Task: estimate the PBEsol result for Al4Co2NbTa (P-4m2, no. 115).
Answer: elastic modulus C33 183.4 GPa, elastic modulus C44 65.53 GPa, Poisson's ratio (Voigt–Reuss–Hill average) 0.311, longitudinal wave speed cL in a polycrystal 5.448 km s⁻¹, aggregate shear-wave velocity VS 2.852 km s⁻¹ and elastic-constant Debye temperature TD 390.7 K

Task: estimate the r2SCAN result for Sn2AsTeSe3 (C2) (on the lattice of Sn2SbTeSe3).
Answer: N(E) within ~0.4 eV of EF 0.335 states/eV per atom

Task: estimate the TASK result for AuGeInS4 (I-4, no. 82) (remark: doubtful).
Answer: directional harmonic mean hole mass ⟨1/mh*⟩⁻¹ 2.210 mₑ

Task: estimate the PBEsol result for AlCrFe2 (F-43m, no. 216) (remark: doubtful).
Answer: volume per atom 11.5 Å³ per atom

Q: What does r2SCAN give for RhV (Cmmm, no. 65) (-2.25% uniaxial strain along [010])?
A: The a is 5.803 angstrom, the b lattice parameter is 6.551 angstrom, the c is 2.806 angstrom, the ρ is 9.579 g/cm³, the average nearest-neighbour interatomic distance is 2.481 angstrom and the shortest bond length from V to its first coordination sphere is 2.347 angstrom.

Q: What does HSE06 give for Mn3Sn (Fm-3m) (remark: not the ground state; doubtful)?
A: The volume per atom is 18.1 Å³ per atom.
In the lab, Mn3Sn (P63/mmc) shows a volume of 15.77 Å³/atom (diffraction).

Task: estimate the r2SCAN result for B2GeMgO6 (R-3, no. 148).
Answer: effective mass of electrons 1.05 mₑ

Task: estimate the r2SCAN result for Nb3O9Pb2Sn (Cmmm, no. 65).
Answer: volume per atom 13.3 Å³ per atom